Computed values

Crystal, Symmetry, Case, Theory, Remark, Result, expt.
orthorhombic Nb3KO8, Cmcm, -, DFT (r2SCAN), -, lattice constant a 3.797 Å; lattice constant b 21.356 Å; lattice constant c 8.956 Å, "a = 3.799, b = 21.16, c = 8.903 Å (diffraction, on the paper's own axes)"
monoclinic W3Eu2O12, C2/c, -, PBE0, -, magnetic moment 0.7 μB per atom, -
Th3P4-type Hf3N4, -, -, rev-vdW-DF2, -, elastic constant C33 450 GPa; elastic constant C44 135 GPa; elastic constant C66 135 GPa, -
monoclinic NaB3O5, P21/c, -, revPBE+D3, -, volume 11 Å³ per atom, volume = 11.12 Å³/atom (diffraction)
1T-PtS2, P-3m1, -, vdW-DF3-opt2, without LO-TO splitting, highest zone-center phonon 327 cm⁻¹, "PtS2 (P-3m1): highest zone-centre phonon = 343 cm⁻¹ (film, Raman)"
Tb4GaSbS9, Aea2, -, DFT (r2SCAN), -, volume 22 Å³ per atom, "volume = 21.94 Å³/atom (293 K, diffraction)"
cubic FeTi, Pm-3m, -, vdW-DF-cx, -, lattice constant a 2.919 Å, a = 2.979 Å
fluorite TbO2, Fm-3m, 4f electrons in the valence, BLYP, in its own antiferromagnetic order, magnetic moment 0.0 μB per atom, -